Calculated properties

According to GGA-PBEsol, L12 FePd₃ has an atomic volume of 14.0 Å³/atom. According to LDA, NiRu (space group Pm-3m) has an atomic volume of 11.6 Å³/atom. According to r2SCAN+rVV10, TiMnTe₄ (space group C2/m) has an atomic volume of 27.2 Å³/atom. According to GGA-PBEsol, Ti₂InN (space group P6₃/mmc) (under biaxial strain of +1.6% in the (10-10) plane) has an atomic volume of 14.3 Å³/atom. According to GGA-PBEsol, AgAlSiTe₄ (space group I-4) has an atomic volume of 29.5 Å³/atom. At the PET-OMat-S (machine-learned potential) level, ordered PbS₀.₂₅Te₀.₇₅ (space group P4/mmm) (under uniaxial strain of -1% in the [001] direction) shows an atomic volume of 33.2 Å³/atom. At the PET-OMat-S (machine-learned potential) level, Sr₂SbI (space group R-3m) shows an atomic volume of 41.0 Å³/atom. According to r²SCAN, InGaPSb (space group R3m) (+1.5% uniaxial strain along [11-20]) has an atomic volume of 27.6 Å³/atom. At the r²SCAN level, K₂PdHg₂Cl₈ (space group C2/m) (under biaxial strain of +1.5% in the (100) plane) shows an atomic volume of 27.6 Å³/atom. According to r²SCAN, GaBi (space group I4/m) (at 1 GPa) has an atomic volume of 25.6 Å³/atom. According to HSEsol, WAl₈ (space group I4/mmm) has an atomic volume of 15.6 Å³/atom. At the HSE level, Ta₂O₅ (ditantalum pentoxide) (space group C2/m) (pressure: 3 GPa) shows an atomic volume of 13.2 Å³/atom. When Ta2O5 (Pmmm) at ambient pressure is measured, the volume is 12.73 Å³/atom (diffraction). According to SevenNet-l3i5 (machine-learned potential), Ta5Nb3 (space group P4/mmm) has an atomic volume of 18.3 Å³/atom. At the r²SCAN level, BaPdS₂ (space group Cmcm) (under biaxial strain of -3% in the (001) plane) shows an atomic volume of 24.8 Å³/atom. At the r²SCAN level, FePd₈Cu₂ (space group C2/m) (under biaxial strain of -1% in the (001) plane) shows an atomic volume of 14.0 Å³/atom. At the MACE-MPA-0 (machine-learned potential) level, Hf₄Mn₂Fe₃Co₃ (space group R-3m) shows an atomic volume of 14.2 Å³/atom. At the GGA-PBEsol level, V₃Mn₄Si (space group R-3m) (under uniaxial strain of +1% in the [1-100] direction) shows an atomic volume of 11.3 Å³/atom. At the GGA-PBEsol level, MnCo2Al (space group Fm-3m) (+1.5% biaxial strain in the (001) plane) shows an atomic volume of 11.3 Å³/atom. At the MACE-MPA-0 (machine-learned potential) level, Ta₄RhSi (space group I422) shows an atomic volume of 16.8 Å³/atom. At the r²SCAN level, La₄AgPdSn₈ (space group Cm) shows an atomic volume of 27.8 Å³/atom. At the HSE level, SrLa₂SnO₆ (space group R-3) shows an atomic volume of 15.7 Å³/atom. According to r²SCAN, ZrCo2Zn (space group Fm-3m) has an atomic volume of 13.4 Å³/atom. At the SevenNet-0 (machine-learned potential) level, ZrSnSi₂O₈ (space group I-4) shows an atomic volume of 10.1 Å³/atom. According to LDA, AlB2-type chromium diboride (space group P6/mmm) (under biaxial strain of +1.5% in the (0001) plane) has an atomic volume of 7.3 Å³/atom. As measured, unstrained CrB2 (P6/mmm) has a volume of 7.82 Å³/atom (diffraction).